## cubic silicon nitride
DFT-r2SCAN results
remark: no self-trapped carrier was found
self-trapping energy EST of a hole: 0.00 eV

## C15 ZrFe2 in Fd-3m
DFT-PBEsol results
largest atomic magnetic moment: 1.73 μ_B
μ0M: 0.82 T
abs(P(EF)): 15 %
energetic preference for ferromagnetism over the lowest-lying alternative ordering: 42 meV per magnetic atom
experiment: ordered moment 2.11 μB (single crystal, for Fe, 4.2 K, polarized and unpolarized neutron diffraction), saturation moment per atom 1.04 μB (cubic Laves, polycrystal, 4.2 K, saturation magnetization)

## CaOs2Si2 in I4/mmm
DFT-r2SCAN results
mean atomic volume: 17 Å3/atom

## (101) SrSc2Hf2N5 surface in C2/m
DFT-r2SCAN results
surface energy σ: 1.1 J/m^2

## CuZn2GaTe4 in Pmn2_1, H interstitial
r2SCAN, against HSE06's band edges results
donor ionisation energy (EC − ED): 1.02 eV
acceptor charge transition level referenced to the VBM: 0.73 eV
energy separation between the deepest defect level and the nearest band edge: 0.73 eV
H⁺ interstitial formation energy at the valence band edge: 1.27 eV

## tetragonal silicon disulfide
DFT-r2SCAN results
compression modulus: 30 GPa

## (10-1) CrMnSi2 surface in P2_1
r2SCAN+rVV10 results
work function φ: 5.1 eV

## Ho2W3O12 in R-3c
DFT-r2SCAN results
mean atomic volume: 22 Å3/atom

## (100) calcium orthovanadate surface in I4_122
DFT-r2SCAN results
remark: perhaps lowered by a distortion
surface energy σ: 1.0 J/m^2

## Ca9Ge2S8 in Cm, (010) surface
DFT-r2SCAN results
surface energy σ: 0.5 J/m^2

## (0001) trigonal cesium nitrate surface
r2SCAN+rVV10 results
surface energy σ: 0.4 J/m^2

## BaCu2Si2 in I4/mmm
DFT-r2SCAN results
shear modulus G: 48 GPa
modulus of elasticity in tension: 121 GPa

## YWN3 in C2/c
DFT-HSE06 results
mean atomic volume: 15 Å3/atom

## KFe12Sn3Sb3 in P-62m
DFT-r2SCAN results
mean atomic volume: 18 Å3/atom

## Zr3AlN in Pm-3m
DFT-r2SCAN results
mass per unit volume: 5.91 g/cc
cohesion energy: 6.05 eV per atom
DOS at the Fermi level: 0.658 per eV per atom

## LiCu3AlSbO6 in P6_322
DFT-HSE06 results
calculated band-gap energy: 2.4 eV

## Cu(NH3)2Br in C2/c
r2SCAN+rVV10 results
calculated band-gap energy: 2.3 eV

## MoOsC in P6_3mc
DFT-r2SCAN results
mass per unit volume: 14.11 g/cc
energy relative to the most stable decomposition products: 191 meV/atom
cohesion energy: 7.04 eV per atom
DOS at the Fermi level: 0.26 per eV per atom

## dolomite (calcium magnesium carbonate)
DFT-r2SCAN results
mean atomic volume: 11 Å3/atom
experiment: volume 10.69 Å³/atom (diffraction)

## Ir4Cu2Ga9 in P31m
DFT-r2SCAN results
net spin moment: 0.0 μB per atom

## (112) Mg6Hf9N16 surface in I-42m
DFT-r2SCAN results
surface energy σ: 1.7 J/m^2

## Y5Pt7Se2 in I4/mmm
DFT-r2SCAN results
shear modulus G: 55 GPa
modulus of elasticity in tension: 141 GPa

## CsYZnTe3 in Cmcm
r2SCAN+rVV10 results
shear modulus G: 15 GPa
modulus of elasticity in tension: 36 GPa

## Pm2Ti2O7 in Fd-3m, neutral O vacancy
DFT-r2SCAN results
remark: 4f moments left out
ΔM_tot per vacancy: 0.00 μ_B